Computed values

We ran r2SCAN on Mo2B4C (space group P63/mmc) and found that its mass density is 6.64 g/cm3, its energy relative to competing phases is 163 meV atom⁻¹, its crystal binding energy relative to isolated atoms is 6.46 eV per atom and its Fermi-level density of states is 0.12 per eV per atom.
We ran HSE06 on BaAlBO$_{4}$ (space group F$\bar{4}$3m) and found that its theoretical bandgap energy is 5.51 eV.
We ran r2SCAN on Ni$_{5}$Be$_{4}$P (space group C2/m) and found that its volume is 9.1 Å3/atom.
In the lab, Ni3Se2 (R32) shows a volume of 15.22 Å³/atom (diffraction). When heazlewoodite-type Ni$_{3}$Se$_{2}$ is calculated with PBE, the volume is 15.3 Å3/atom.
When Na$_{2}$LiAuO$_{2}$ (space group Ibam) is calculated with HSE06+D3, the theoretical bandgap energy is 2.03 eV.
We ran r2SCAN on Ba$_{3}$SrCa$_{2}$Mo$_{2}$O$_{12}$ (space group P$\bar{4}$m2) and found that its E$_{f}$ is -2.93 eV per atom.
When ScCr2ZrF12 (space group P1) is calculated with r2SCAN+U, the volume is 14.4 Å3/atom.
When NbNi$_{8}$ (space group I4/mmm) is calculated with PBE, the volume is 11.5 Å3/atom.